Computed values

| formula | space group | system | experimental value | method | result |
|---|---|---|---|---|---|
| FeCo₃Pt | P2₁/m | - | - | r²SCAN+rVV10 | near-Fermi-level density of states (DOS, window half-width ≈ 0.2 eV) 0.724 states/eV per atom; spin polarization around the Fermi energy -59.60 %; maximum local spin moment 3.110 μB |
| lanthanum zirconate pyrochlore | - | biaxially strained by -1% in the (001) plane | - | HISS | conduction-band effective mass 0.84 mₑ |
| MoAsO₅ | C2/c | under an applied pressure of 4 GPa | - | DFT (PBEsol) | total magnetic moment per atom 0.14 μB/atom |
| Pt₃Co₅Pd₂ | P3m1 | - | - | mTASK | near-Fermi-level density of states (DOS, window half-width ≈ 0.2 eV) 0.713 states/eV per atom; spin polarization around the Fermi energy -60.74 %; maximum local spin moment 2.317 μB |
| In₄AlN₄As | R3m | uniaxial strain ∥ [0001]: +2.4%, transverse dimensions constant | - | SG4 | calculated bandgap 0.00 eV |
| CdHg₃S₄ | R3m | uniaxial strain ∥ [11̄00]: +2.4%, transverse dimensions constant | - | DFT (PBEsol) | calculated bandgap 0.00 eV |
| LiAgPb₂S₃ | Cm | in the unit cell of NaLiPb₂S₃ | - | DFT (PBEsol) | Debye temperature from elastic wave velocities 175.0 K; directional harmonic mean hole mass ⟨1/m_h*⟩⁻¹ 1.003 mₑ |
| HgBrI | Cmc2₁ | under an applied pressure of 1 GPa | HgBrI (alloy, Cmc21) at ambient pressure: band gap 2.7 eV (approximate absorption edge from UV-vis diffuse reflectance) | DFT-LDA | calculated E_g (direct) 1.901 eV |